DFT results

With GW (G₀W₀@r2SCAN), we obtain for ScGeTe3 (space group P-31m) a theoretical minimum direct band gap of 1.828 eV. Calculations on NbIrSn (space group F-43m) (-0.8% biaxial strain in the (001) plane) with GGA-PBEsol yield a theoretical minimum direct band gap of 0.982 eV. Calculations on monoclinic SiSSe (space group C2/m) (pressurized to 1 GPa) with HSE06+D3 yield a theoretical minimum direct band gap of 3.674 eV. Calculations on Al3P2Sb (space group I-4m2) (on the lattice of Al3P2As) with r²SCAN yield a theoretical minimum direct band gap of 1.386 eV. Calculations on tetragonal ordered CdGe0.5Si0.5As2 (space group I-4) (pressurized to 1.5 GPa) with HSE yield a theoretical minimum direct band gap of 1.072 eV. With HSEsol, we obtain for tetragonal Ba4PBiO (space group I4mm) ([100]–[001] shear strain: +1.5%) a theoretical minimum direct band gap of 1.027 eV, an E_strain of 0.406 meV per atom and a σ_shear of 0.257 GPa. With r²SCAN, we obtain for trigonal Ga2AlPAs2 (space group P3m1) (pressurized to 8 GPa) a theoretical minimum direct band gap of 2.071 eV. With r²SCAN, we obtain for trigonal SnHgS2 (space group P3m1) (remark: doubtful: it relaxed to a cell whose proportions differ from the given one's by over 8%) a theoretical minimum direct band gap of 0.995 eV. With SCAN, we obtain for tetragonal RbCl2F (space group P4/mmm) (ε_[100] = -0.5%, uniaxial) a theoretical minimum direct band gap of 2.710 eV. Calculations on rhombohedral ordered Ga0.75Al0.25As0.75P0.25 (space group R3m) with GW (G₀W₀@HSE06) yield a theoretical minimum direct band gap of 2.051 eV. Experimentally, NbNO (P21/c) has a band gap of 2.1 eV (film). Calculations on baddeleyite-type NbNO (space group P21/c) (+1.5% biaxial strain in the (010) plane, other dimensions held) with r2SCAN+D3(BJ) yield a theoretical minimum direct band gap of 2.237 eV. Calculations on orthorhombic InGaAlAs3 (space group Imm2) (in the unit cell of InGaAlP3) with HSE yield a theoretical minimum direct band gap of 1.966 eV. With DFT-LDA, we obtain for monoclinic HgPb2Cl4 (space group C2/m) (in the unit cell of HgPb2Br4) a theoretical minimum direct band gap of 2.030 eV. Calculations on tetragonal AgRb2VO4 (space group I-42m) (pressurized to 2.5 GPa) with MGGAC yield a theoretical minimum direct band gap of 3.336 eV. Measurements on ZnS (P63mc) find a band gap of 3.91 eV (2H, 2 K, gap at Gamma). Calculations on 2H-zinc sulphide with PBEsol+D3(BJ) yield a theoretical minimum direct band gap of 2.017 eV. Measurements on InBr (Cmcm) find a smallest direct gap of 2.33 eV (2 K, polarised reflection). With TASK, we obtain for orthorhombic indium(I) bromide (space group Cmcm) a theoretical minimum direct band gap of 2.867 eV. Calculations on monoclinic AgZnAlS3 (space group Cm) with evGW0@r2SCAN yield a theoretical minimum direct band gap of 2.881 eV. Calculations on cubic Mg2HfO4 (space group Fd-3m) with HSE yield a theoretical minimum direct band gap of 6.282 eV. With PBE0-1/3, we obtain for rhombohedral ordered In0.8Ga0.2P0.4Sb0.6 (space group R3m) (biaxially strained by +2.4% in the (0001) plane) a theoretical minimum direct band gap of 1.010 eV, an E_strain of 12.45 meV per atom and a ⟨σ∥⟩ (tension positive) of 2.713 GPa. Calculations on Al2AsSb (space group I-42d) (+2.4% biaxial strain in the (001) plane, other dimensions held) with mTASK yield a theoretical minimum direct band gap of 2.338 eV. Calculations on rhombohedral ordered Hf0.5Zr0.5RhP (space group R3m) with GW (G₀W₀@r2SCAN) yield a theoretical minimum direct band gap of 1.705 eV. With mBEEF, we obtain for Cu2SiO3 (space group Cmc21) a theoretical minimum direct band gap of 1.577 eV. Calculations on triclinic SrAg2SiSSe3 (space group P1) with GGA-PBEsol yield a theoretical minimum direct band gap of 0.491 eV. In the lab, unstrained SnSe2 (P-3m1) shows a smallest direct gap of 1.62 eV (optical measurement). With HSE06+D3, we obtain for 1T-tin diselenide ([11-20]–[0001] shear strain: +3.38%) a theoretical minimum direct band gap of 1.961 eV, an E_strain of 0.555 meV per atom and a σ_shear of 0.204 GPa. With rev-vdW-DF2, we obtain for monoclinic Sn2PtS4Se2 (space group C2/m) (remark: doubtful: the gap is so narrow that the bands may be crossed or inverted) a theoretical minimum direct band gap of 0.767 eV. With MS2, we obtain for trigonal MgCdZnS3 (space group P3m1) (biaxially strained by -3.6% in the (0001) plane) a theoretical minimum direct band gap of 2.046 eV. Calculations on rhombohedral KNa2LaI6 (space group R3) with r²SCAN yield a theoretical minimum direct band gap of 3.590 eV. Calculations on B5PAsSb3 (space group R3m) (-1.5% biaxial strain in the (10-10) plane) with B3LYP yield a theoretical minimum direct band gap of 2.226 eV. Calculations on cubic barium aluminum tantalate (space group Fm-3m) with HSE yield a theoretical minimum direct band gap of 5.233 eV. With HSE, we obtain for SnGeSi6 (space group R3m) a theoretical minimum direct band gap of 0.758 eV. With r²SCAN, we obtain for monoclinic ordered ZnS0.5Se0.25Te0.25 (space group Cm) a theoretical minimum direct band gap of 1.448 eV. With LAK, we obtain for LaBi4AgS8 (space group R3m) (on the lattice of LaIn4AgS8) a theoretical minimum direct band gap of 1.971 eV.